DFT results

intermetallic Nb2Ta2VAl (No. 12) by mBEEF → volume 16.7 Å³/atom
AsGa9In15Se11Te12 (No. 157) by r²SCAN+D3(BJ) (remark: doubtful: the moment doesn't fit the electron count, so bands are partly filled on this k-mesh) → largest spin moment on one atom 0.125 μB
iridium zinc boride Ir2Zn2B (No. 127) by MS-PBEl → density of states within about 0.2 eV of the Fermi level 0.390 states/eV per atom
InGa3N2Sb2 (R3m), neutral Ga vacancy (next to 4 Sb), 32-atom cell by GGA-PBEsol → density of states within about 0.4 eV of the Fermi level 0.217 states/eV per atom
lutetium iridium boride LuIr3B2 (No. 191), neutral Lu-site vacancy, 36-atom cell, from the pure elements by vdW-DF (remark: doubtful: it includes the strain energy of another functional's geometry) → formation energy 3.26 eV
magnesium cadmium mercury telluride MgCd3HgTe5 (No. 160) by HSE → theoretical widest gap near the Fermi level 1.116 eV, theoretical gap between filled and empty levels 1.116 eV
Cs2Mn3Se4 (Ibam), Fe substituting for Mn (site 1 of 2), 1 in 12 by GGA-PBEsol (remark: not the ground state; doubtful: it relaxed to a cell whose proportions differ from the given one's by over 8%) → theoretical gap between filled and empty levels 0.000 eV
La2PdCu (Amm2), (010) surface, 5.9 Å film by GGA-PBEsol → work function 3.24 eV
intermetallic Hf5Zn(110) (No. 123), 8.9 Å film by r²SCAN → surface energy 1.82 J/m2
chalcopyrite cadmium tin arsenide, Ga dopant on a Cd site, 1 in 8 by r²SCAN → mean distance from the doped site to its 4 nearest neighbours 2.515 Å
palladium copper arsenide Pd5CuAs (No. 123), neutral Pd-site vacancy (11-fold site), 28-atom cell, from the pure elements by r²SCAN → formation energy 1.12 eV
BeZnS2 (Pmn21), (100) surface, 10.8 Å film by TASK → theoretical smallest direct gap 4.415 eV
Fe4Pd4Ni (I4/mmm), (001) surface, 5.4 Å film by HISS (remark: doubtful: the run may have ended in a false, metastable or unconverged electronic or spin state) → density of states within about 0.2 eV of the Fermi level 0.271 states/eV per atom, spin polarisation near the Fermi level -2.36 %
Ti3Ir2NiInAl2 (Amm2), (010) surface, 12.5 Å film by r²SCAN → density of states within about 0.2 eV of the Fermi level 0.734 states/eV per atom
intermetallic MoNi2Zn, thin (110)-oriented layer, about 7 Å thick, with W for the outermost Mo by HSE → work function 4.40 eV
MnFe2Ni (R-3m) by r²SCAN → density of states within about 0.2 eV of the Fermi level 0.771 states/eV per atom, mean Fermi velocity 3.276 10⁵ m/s, spin polarisation near the Fermi level -57.60 %, largest spin moment on one atom 3.457 μB
As3Cd2PPbSn (No. 1) by r²SCAN → bulk modulus 54 GPa
GaKPo2 (No. 140), Pb dopant on a Ga site, 1 in 8 by HSE → largest spin moment on one atom 0.095 μB
intermetallic YMn4Al8 (No. 139) by r²SCAN → lattice constant a 8.752 Å, lattice constant c 4.878 Å [experiment: a = 8.86, c = 5.12 Å (tetragonal I4/mmm, powder XRD)]
zinc-blende indium phosphide, Sb dopant on an In site, 1 in 16 by HSE (remark: doubtful: it includes the strain energy of another functional's geometry) → substitution energy 2.47 eV
ScS (scandium monosulfide) (No. 194), (11-20) surface plane, 7.2 Å film by r²SCAN → surface energy 1.21 J/m2
intermetallic Nb2WMo (No. 225) by GGA-PBEsol → formation energy -0.09 eV/atom
RhPt8Al2 (C2/m) by GGA-PBEsol (remark: without LO-TO splitting) → highest zone-center phonon 312 cm-1
intermetallic TaNbMoMn(110) (No. 99), 8.8 Å film by HISS → theoretical band gap 0.00 eV
intermetallic Ti8NiIrCo2 (No. 139) by r²SCAN → magnetic moment 0.11 μB/atom
cesium lead chloride CsPb2Cl5 (No. 71), (100) surface plane, 6.5 Å film by HSEsol → electron affinity 2.82 eV
manganese cobalt silicide Mn3Co3Si2 (No. 160) by GGA-PBEsol → lowest optical phonon at the zone centre (negative if imaginary) 152.5 cm⁻¹
gallium aluminum nitride GaAl2N3 (No. 12), (100) surface plane, 18.5 Å film by optB88-vdW (remark: doubtful: it includes the strain energy of another functional's geometry) → surface energy 1.23 J/m2
Ag6Al (I4/mmm) by GGA-PBEsol (remark: without LO-TO splitting) → highest zone-center phonon 253 cm-1
6R-tantalum disulfide (No. 160), Nb dopant on a Ta site (site 2 of 2), 1 in 8 by optB86b-vdW → density of states within about 0.4 eV of the Fermi level 0.533 states/eV per atom
scheelite-type calcium molybdate (No. 88), W dopant on a Mo site, 1 in 8 by r²SCANh → theoretical widest gap near the Fermi level 4.679 eV, theoretical gap between filled and empty levels 4.679 eV [experiment: undoped CaMoO4 (I41/a): band gap 3.87 eV (powder, optical band gap)]
As2O3 (arsenic(III) oxide) (No. 5), nanosheet, 2 layers by r²SCAN+rVV10 → electron affinity 2.04 eV